MACE-MPA-0+D3(BJ) (machine-learned potential) predicts that Pb2HfTiO6 [Fm-3m] has a bulk modulus of 178 GPa.
PBEsol predicts that AgYPo2 [R-3m, rhombohedral] has a cell volume per atom of 29.9 Å^3/atom.
PBEsol predicts that BaMnAlIn2 [P4/mmm] has an elastic modulus C33 of 155.5 GPa, an elastic modulus C44 of 24.49 GPa, a ν_VRH of 0.259, a longitudinal wave speed c_L in a polycrystal of 4.339 km s⁻¹, a transverse sound velocity v_t of the polycrystalline aggregate of 2.475 km s⁻¹ and a Debye temperature from elastic wave velocities of 283.3 K.
PET-OMAD-S+D3(BJ) (machine-learned potential) predicts that C10H9N3 [P-1, triclinic] has a cell volume per atom of 9.5 Å^3/atom. In the lab, C10H9N3 (P-1) shows a volume of 10.40 Å³/atom (200 K, diffraction).
r2SCAN+D3(BJ) gives SeO2 [Pmc21, orthorhombic] (remark: doubtful) an average electron effective mass of 0.98 m_e.
MACE-MPA-0+D3(BJ) (machine-learned potential) gives Te4As3PO2 [Cm, monoclinic] (remark: without LO-TO splitting) an ω_max(Γ) of 618 cm^-1.
PET-OMat-S (machine-learned potential) predicts that Au3B2 [Imma, orthorhombic] (remark: without LO-TO splitting) has an ω_max(Γ) of 441 cm^-1.
MACE-MPA-0 (machine-learned potential) gives NbCo2Pb [Fm-3m, cubic] a bulk modulus of 166 GPa.